[r2SCAN] SnGeS2 (space group Cm) (remark: doubtful: it relaxed to a cell whose proportions differ from the given one's by over 8%): volume per atom = 23.3 Å3/atom
[r2SCAN] SiGe7 (space group P-43m), (110) biaxial strain, ε = +1%: volume per atom = 22.9 Å3/atom
[PET-MAD-S 1.6+D3(BJ) (machine-learned potential)] HfZr3O8 (space group Amm2), (001) biaxial strain, ε = -1%: volume per atom = 11.0 Å3/atom
[PBE] BeLu2P2S (space group P-6m2): volume per atom = 23.9 Å3/atom
[PET-OMat-S (machine-learned potential)] otavite (CdCO3) (space group R-3c): volume per atom = 12.1 Å3/atom; vs measured: volume 11.39 Å³/atom (diffraction)
[PBEsol] Fe2Pt3Ni3 (space group P4mm): volume per atom = 12.6 Å3/atom
[LDA] 1T-ZrTe2 (space group P-3m1): volume per atom = 27.4 Å3/atom
[optB88-vdW] 2H-WS2: volume per atom = 18.4 Å3/atom; vs measured: volume 17.68 Å³/atom (diffraction)
[PET-MAD-S 1.6 (machine-learned potential)] ZnLa2P2Te (space group P-6m2), (0001) biaxial strain, ε = +0.75%: volume per atom = 34.1 Å3/atom
[PBEsol] Cr2CN (space group R-3m), spins alternating (11-20) planes: volume per atom = 8.3 Å3/atom
[revPBE] Sn2PbSiO8 (space group I-4m2): volume per atom = 13.2 Å3/atom
[PET-OMat-S+D3(BJ) (machine-learned potential)] thortveitite (Sc2Si2O7) (space group C2/m), (001) biaxial strain, ε = -1%: volume per atom = 11.5 Å3/atom; vs measured: unstrained Sc2Si2O7 (C2/m): volume 11.47 Å³/atom (diffraction)
[PBEsol] TiVC2 (space group P4/mmm): volume per atom = 9.3 Å3/atom
[CHGNet 0.3.0 (machine-learned potential)] TiVO4 (space group Cmmm): volume per atom = 10.5 Å3/atom
[PBEsol] Rb4PtPdC4 (space group P-3m1), (0001) biaxial strain, ε = +3%: volume per atom = 27.3 Å3/atom
[MACE-MPA-0 (machine-learned potential)] CdMnTi2O6 (space group R3), (0001) biaxial strain, ε = -0.75%: volume per atom = 11.7 Å3/atom